Calculated properties

PBE predicts that YIn2GaO6 [R3] (remark: without LO-TO splitting) has a highest zone-center phonon of 585 cm⁻¹.
PBE predicts that PbGe2Se3 [P-3m1] (remark: without LO-TO splitting) has a highest zone-center phonon of 174 cm⁻¹.
GFN1-xTB (tight binding) predicts that ordered In0.2Ga0.8N [R3m] (remark: without LO-TO splitting) has a highest zone-center phonon of 514 cm⁻¹.
MACE-MPA-0+D3(BJ) (machine-learned potential) predicts that Ba2SrTi3O9 [Amm2] (remark: without LO-TO splitting) has a highest zone-center phonon of 787 cm⁻¹.
PBEsol gives Na6SbBi [P-6m2] (uniaxial strain ∥ [0001]: +2%, transverse dimensions constant) (remark: without LO-TO splitting) a highest zone-center phonon of 188 cm⁻¹.
PET-OMat-S (machine-learned potential) gives TiTa3Nb2C3 [Cm] (remark: without LO-TO splitting) a highest zone-center phonon of 656 cm⁻¹.
PBE predicts that Sc2GeSnO7 [Cm] (remark: without LO-TO splitting) has a highest zone-center phonon of 903 cm⁻¹.
PBEsol gives Co3Au [Pm-3m] (remark: without LO-TO splitting) a highest zone-center phonon of 238 cm⁻¹.
MACE-MPA-0 (machine-learned potential) gives ordered Sn0.5Ge0.5O2 [Cmmm] (applied [100]–[001] shear of +1.5%) (remark: without LO-TO splitting) a highest zone-center phonon of 733 cm⁻¹.
PET-OMat-S (machine-learned potential) gives trigonal Mg3Sb2 (under biaxial strain of +0.5% in the (11-20) plane) (remark: without LO-TO splitting) a highest zone-center phonon of 236 cm⁻¹.
MACE-MPA-0 (machine-learned potential) predicts that WSnS4 [Cmmm] (remark: doubtful: it relaxed to a cell whose proportions differ from the given one's by over 8%; without LO-TO splitting) has a highest zone-center phonon of 349 cm⁻¹.
GFN1-xTB (tight binding) gives In4AsN3 [P-43m] (uniaxial strain ∥ [111]: +2.25%, transverse dimensions constant) (remark: without LO-TO splitting) a highest zone-center phonon of 403 cm⁻¹.
r2SCAN predicts that CrB-type ScSi (remark: without LO-TO splitting) has a highest zone-center phonon of 394 cm⁻¹.
Measurements on MgSO4 (Pnma) find a highest zone-centre phonon of 1256 cm⁻¹ (powder, Raman spectroscopy). PBEsol gives α-MgSO4 (remark: without LO-TO splitting) a highest zone-center phonon of 1225 cm⁻¹.
MACE-MPA-0 (machine-learned potential) predicts that Fe2Co2Pt [I4mm] (remark: doubtful: it relaxed to a cell whose proportions differ from the given one's by over 8%; without LO-TO splitting) has a highest zone-center phonon of 235 cm⁻¹.
PET-OMat-S (machine-learned potential) gives a sheet of BiSbSeTe2 (remark: without LO-TO splitting) a highest zone-center phonon of 175 cm⁻¹.
PBEsol predicts that GaAlN2 [P3m1] (-0.5% biaxial strain in the (0001) plane) (remark: without LO-TO splitting) has a highest zone-center phonon of 704 cm⁻¹.
Experimentally, PtS2 (P-3m1) has a highest zone-centre phonon of 343 cm⁻¹ (film, Raman). LDA gives 1T-PtS2 [P-3m1] (on the lattice of PtSe2) (remark: without LO-TO splitting) a highest zone-center phonon of 307 cm⁻¹.
PET-OMat-S (machine-learned potential) gives Na5AlSe2S2 [P2_1] (remark: without LO-TO splitting) a highest zone-center phonon of 410 cm⁻¹.
PBE+D3(BJ) gives antifluorite Rb2S (under an applied pressure of 2 GPa) (remark: without LO-TO splitting) a highest zone-center phonon of 176 cm⁻¹.
PET-OMat-S (machine-learned potential) gives PdFe2 [Fmmm] (remark: without LO-TO splitting) a highest zone-center phonon of 260 cm⁻¹.
r2SCAN+D4 gives ordered ZnS0.75Se0.25 [P3m1] (remark: without LO-TO splitting) a highest zone-center phonon of 342 cm⁻¹.
Experimentally, Zr0.5Ti0.5O2 (alloy, Pbcn) has a highest zone-centre phonon of 799 cm⁻¹ (Raman spectroscopy). rigid-ion Morse (force field) predicts that ordered Zr0.5Ti0.5O2 [I-4m2] (remark: without LO-TO splitting) has a highest zone-center phonon of 939 cm⁻¹.
PET-MAD-S 1.6 (machine-learned potential) predicts that fluorite-type CoSi2 (under biaxial strain of -1.6% in the (110) plane) (remark: without LO-TO splitting) has a highest zone-center phonon of 341 cm⁻¹.